First-principles data

Crystal	Symmetry	Case	measured	Theory	Remark	Result
cubic titanium cobalt germanide Ti$_{4}$Co$_{7}$Ge$_{6}$	Im$\bar{3}$m	external pressure of 2 GPa	-	GGA-PBEsol	-	unit cell dimension a 7.535 Å; crystallographic density D$_{x}$ 8.073 g/cc; mean nearest-neighbour distance 2.427 Å; distance from titanium to the closest atom in its first coordination shell 2.664 Å; longest Ti–neighbour distance in the first coordination sphere 2.705 Å; volumetric strain -0.993 %
monoclinic VSn$_{2}$S$_{2}$Se$_{4}$	Cm	+2.25% (001) biaxial strain	-	PBE+D3(BJ)	-	unit cell dimension a 20.02 Å; unit cell dimension b 3.723 Å; lattice parameter c 5.515 Å; crystallographic density D$_{x}$ 5.401 g/cc; mean nearest-neighbour distance 2.558 Å; distance from vanadium to the closest atom in its first coordination shell 2.349 Å
Cu2InGaO4	P-3m1	-	-	MACE-MPA-0 (machine-learned potential)	without LO-TO splitting	maximum zone-center phonon frequency (no LO-TO splitting) 658 cm-1
hexagonal tungsten germanide W$_{5}$Ge$_{3}$	P6$_{3}$/mcm	+0.75% (0001) biaxial strain	-	GGA-PBEsol	-	strain along the (0001) plane normal -0.549 %
trigonal ordered Zn$_{0.5}$Hg$_{0.5}$S	P3m1	-	-	PET-OMat-S (machine-learned potential)	-	compression modulus 58 GPa
orthorhombic WRuIr$_{2}$ intermetallic	Pmm2	+2% strain applied along the [001] axis	-	r²SCAN+rVV10	-	computed E$_{g}$ 0.0 eV
InPtZn	Imma	+2.4% uniaxial strain along [001], other dimensions held	-	GGA-PBEsol	-	mean nearest-neighbour distance 2.748 Å; distance from platinum to the closest atom in its first coordination shell 2.624 Å; longest Pt–neighbour distance in the first coordination sphere 3.077 Å
tetragonal LuPtCd$_{2}$ intermetallic	P4/mmm	-	-	PET-OMat-S (machine-learned potential)	-	min. optical phonon freq. at Γ (imag. as negative) 32.03 cm-1
tetragonal barium aluminum tantalum oxide Ba$_{2}$AlTaO$_{6}$	P4/mmm	-	-	HSE06@PBE	-	computed E$_{g}$ 2.7 eV
Cs2HF	R-3m	+2.4% uniaxial strain along [0001]	-	PET-OMAD-S+D3(BJ) (machine-learned potential)	-	min. optical phonon freq. at Γ (imag. as negative) 41.69 cm-1
monoclinic HfZrCN	P2/m	P2/m atomic arrangement with 25% mixed pairs	-	GGA-PBEsol	-	electronic DOS in a window of about ±0.4 eV centered on the Fermi energy 0.240 states/eV per atom
monoclinic ordered W$_{0.5}$Mo$_{0.5}$S$_{0.75}$Te$_{1.25}$	Pm	-3.6% (001) biaxial strain	-	rev-vdW-DF2	doubtful	energy relative to the unstrained structure 38.63 meV per atom
orthorhombic AuHgPb$_{8}$ intermetallic	C222	-3% (010) biaxial strain	-	GGA-PBE	doubtful	density of states at the Fermi energy 0.407 states/eV per atom; energy relative to the unstrained structure 7.583 meV per atom
hexagonal hafnium tungsten nitride HfWN$_{2}$	P$\bar{6}$	-2.25% (0001) biaxial strain	-	GGA-PBE	doubtful	energy relative to the unstrained structure 23.62 meV per atom
orthorhombic yttrium scandium indium nitride YScIn$_{2}$N$_{4}$	Imma	Imma atomic arrangement with 46% mixed pairs	-	SCAN	doubtful: it includes the strain energy of another functional's geometry	energy relative to the Cmmm ordering -11.45 meV per atom
monoclinic Mn$_{2}$PI	Cm	-3% strain applied along the [100] axis	-	GGA-PBE	-	volume 20 A^3/atom
trigonal zirconium sulfide ZrS$_{2}$	P$\bar{3}$m1	in the TiS$_{2}$ lattice	unstrained ZrS2 (1T trigonal (phase I), P-3m1): highest zone-centre phonon 332.7 cm⁻¹ (powder, Raman scattering)	PBE+D3(BJ)	without LO-TO splitting	maximum zone-center phonon frequency (no LO-TO splitting) 382 cm-1
Cr2AlNbSe6	R3	+1.5% biaxial strain in the (0001) plane	-	HSE	-	net spin moment 0.4 μB per atom
hexagonal titanium iron silicide TiFe$_{6}$Si$_{6}$	P6/mmm	-	-	PET-OMat-S (machine-learned potential)	without LO-TO splitting	maximum zone-center phonon frequency (no LO-TO splitting) 477 cm-1
orthorhombic iridium nickel germanide Ir$_{5}$Ni$_{3}$Ge$_{4}$	Pmm2	-	-	GGA-PBEsol	-	electronic DOS in a window of about ±0.4 eV centered on the Fermi energy 0.581 states/eV per atom
NiWO4	P2/c	-3.6% uniaxial strain along [001]	unstrained NiWO4 (P2/c): volume 10.65 Å³/atom (diffraction)	PET-OMat-S (machine-learned potential)	-	volume 11 A^3/atom
hexagonal indium aluminum oxide InAlO$_{3}$	P6$_{3}$/mmc	in the InGaO$_{3}$ lattice	-	MACE-MPA-0 (machine-learned potential)	-	compression modulus 133 GPa
trigonal CoCuSn$_{2}$ intermetallic	P$\bar{3}$m1	-0.5% (11$\bar{2}$0) biaxial strain	-	GGA-PBEsol	-	volume 17 A^3/atom
hexagonal close-packed Ni	-	+1.5% (0001) biaxial strain	unstrained Ni (fcc, Fm-3m): ordered moment 0.6 μB (for Ni, 0 K, neutron diffraction)	revPBE	-	electronic DOS in a window of about ±0.2 eV centered on the Fermi energy 2.152 states/eV per atom; spin polarization near the Fermi level -84.07 %; maximum site-projected spin moment 0.663 μ_B; energy relative to the unstrained structure 4.016 meV per atom; average in-plane stress (σ$_{xx}$ + σ$_{yy}$)/2 (tensile > 0) 4.475 GPa